DFT results

In experiments on AlN (P63mc), the electronic permittivity is 4.6. In experiments on AlN (wurtzite, P63mc), the refractive index is 2.15 (300 K, infrared). With PBE, we obtain for AlN (space group Fm-3m) an average ε∞ of 5.051, a mean long-wavelength refractive index of 2.247 and a ne − no of 0.000.

When unstrained NbCo2 (Fd-3m) is measured, the volume is 12.95 Å³/atom (diffraction). With MACE-MPA-0 (machine-learned potential), we obtain for C36 Laves phase NbCo2 (under uniaxial strain of +1.6% in the [1-100] direction) a volume of 12.9 Å³/atom.

Calculations on SrAl2HfO6 (space group R32) (under 16 GPa pressure) with LDA yield an electron band mass of 0.88 mₑ.

With PET-OMat-S (machine-learned potential), we obtain for Ti6VC2N5 (space group R3m) a minimum optical phonon frequency ω_min at the Γ point (imaginary modes negative) of 100.9 1/cm.

Calculations on cubic BaPbO3 (space group Pm-3m) with PBE yield an enthalpy of formation of -1.64 eV per atom.

With MACE-MPA-0 (machine-learned potential), we obtain for LaPt2Si2 (space group I4/mmm) an enthalpy of formation of -1.04 eV per atom.

Calculations on MnS (space group Cmc21) with PBEsol (remark: doubtful) yield an electron band mass of 1.39 mₑ.

With r2SCAN+rVV10, we obtain for CsCNS (space group Pnma) an electron band mass of 0.86 mₑ.

Calculations on Al3As2Sb (space group P3m1) (under uniaxial strain of -0.75% in the [1-100] direction) with PBEsol yield a ΔE vs. the undeformed cell of 0.425 meV per atom and an applied uniaxial stress (σ > 0 for tension) of -0.698 GPa.

Calculations on PZT 50/50 (Pb2ZrTiO6) (space group Pmm2) with LDA yield a volume of 13.2 Å³/atom.

Calculations on CdZnSe2 (space group P3m1) with r2SCAN (remark: doubtful: it includes the strain energy of another functional's geometry) yield an enthalpy of formation of -0.77 eV per atom.

Experiment gives CuBr (γ, F-43m) a density of 5.132 g/cm³ (289 K, pycnometry). Calculations on SC16 cuprous bromide with PBEsol yield an a-axis length of 6.775 Å, a density ρ of 6.127 g/cm3, an avg. NN distance rNN of 2.430 Å, a shortest Br nearest-neighbour distance of 2.430 Å and a longest Br–neighbour distance in the first coordination sphere of 2.609 Å.